{"compound": "Ga2VO4", "space_group": "P4122", "method": "HSE06", "volume per atom [A^3/atom]": 10}
{"compound": "ZnBeO2", "space_group": "Pna21", "method": "HSE06", "theoretical direct gap Eg^dir [eV]": 4.79}
{"compound": "Ti4MoC4", "space_group": "I4/m", "system": "(001) surface, slab: large", "method": "learned potential, on a structure that it relaxed and DFT didn't", "E_ads(F) from an ML potential on its own relaxed geometry without DFT relaxation [eV]": -1.503}
{"compound": "Ca7SiN6", "space_group": "Pbcn", "method": "r2SCAN", "ΔEf [eV/atom]": -1.2}
{"compound": "Pd2Pt3", "space_group": "I4/mmm", "system": "(107) surface", "method": "r2SCAN", "specific surface energy [J/m^2]": 1.8}
{"compound": "spinel titanium(IV) sulfide", "method": "r²SCANh", "theoretical direct gap Eg^dir [eV]": 0.27, "crystal density [g cm⁻³]": 3.15, "energy relative to the most stable decomposition products [meV per atom]": 19, "observed": "TiS2 (P-3m1): density = 3.24 g/cm³"}
{"compound": "SrPb2(BO3)2", "space_group": "P-3", "method": "r²SCAN+rVV10", "ΔEf [eV/atom]": -2.3}
{"compound": "Pb16PdZr12Ti3O48", "space_group": "P1", "method": "r2SCAN", "ΔEf [eV/atom]": -2.6}
{"compound": "CuCd3AlTe5", "space_group": "C2221", "method": "r²SCAN+rVV10", "B0 [GPa]": 48}
{"compound": "Gd4O4Se3", "space_group": "Amm2", "method": "r2SCAN", "B0 [GPa]": 92}
{"compound": "Na3AlP2", "space_group": "Ibam", "method": "HSE06", "volume per atom [A^3/atom]": 22, "observed": "volume = 22.63 Å³/atom (diffraction)"}
{"compound": "CuCdAlTe3", "space_group": "Cm", "method": "the study of doping limits (r²SCAN, against HSE06's band edges)", "n-type Fermi-level limit below EC [eV]": 0.688, "p-type doping limit relative to the valence band maximum [eV]": -0.06}
{"compound": "SmCuS2", "space_group": "P21/c", "system": "neutral copper monovacancy (V(Cu))", "method": "r2SCAN", "remark": "4f moments left out", "change in total cell magnetization due to one vacancy [μB]": 0.00}
{"compound": "Cu6Au", "space_group": "R-3m", "method": "RPBE", "RPBE-calculated hydrogen adsorption energy ΔE_H* [eV]": -0.09, "E_ads of OH (RPBE) [eV]": 0.06, "ΔE_H* − ΔE_OH* from RPBE [eV]": -0.14}
{"compound": "Ti6Ga2N", "space_group": "P-3m1", "system": "neutral nitrogen monovacancy (V(N))", "method": "r2SCAN", "change in total cell magnetization due to one vacancy [μB]": 0.00}
{"compound": "Pm2SeO6", "space_group": "P21/c", "method": "r2SCAN", "crystal density [g cm⁻³]": 6.60, "energy relative to the most stable decomposition products [meV per atom]": 49}